First-principles data

In4NSb3 in R3m, at 4.5 GPa by DFT-PBEsol -> volume per atom 27.2 Å3/atom
SiAs2O7 in P6_3/m by MACE-MPA-0 (machine-learned potential) -> volume per atom 13.6 Å3/atom
orthorhombic tridymite (SiO2) in C2221, +1.6% biaxial strain in the (010) plane by DFT-PBEsol -> volume per atom 15.7 Å3/atom [experimental value: unstrained SiO2 (C2221): volume 15.08 Å³/atom (diffraction)]
Pb3Ba in R-3m by DFT-PBEsol -> volume per atom 32.5 Å3/atom